Simulation summary

Experimentally, SnSe (orthorhombic (GeS-type, Pnma)) has an ionisation energy of 4.92 eV ((100) face, XPS secondary cut-off). Calculations on a 2D sheet of alpha-SnSe (1L) with rev-vdW-DF2 yield an ionization potential of 4.49 eV. With HSE06, we obtain for the (11-20) surface of SnGe2S3 in P3m1 (7.7 Å film) an ionization potential of 5.07 eV. Calculations on the (110) surface of ThPdSn in F-43m (14.2 Å film) with TPSS yield an ionization potential of 3.35 eV. Calculations on the (101) surface of ZrO2 in P42/nmc (11.8 Å film) with HSE06@PBE yield an ionization potential of 7.99 eV. Calculations on the (0001) face of alpha-quartz GeO2 (9.4 Å thin film) with r²SCAN yield an ionization potential of 8.49 eV. With PBE, we obtain for the (11-20) face of MgCdZnTe3 in No. 156 (9.1 Å thin film) an ionization potential of 5.48 eV. As measured, SiO2 (amorphous) has an ionisation energy of 9.4 eV. With PBEsol, we obtain for the (0001) surface of alpha-quartz SiO2 in P3221 (7.3 Å film) an ionization potential of 8.51 eV. Calculations on a sheet of InAlSeTe with PBE0@PBE (remark: doubtful) yield an ionization potential of 5.71 eV.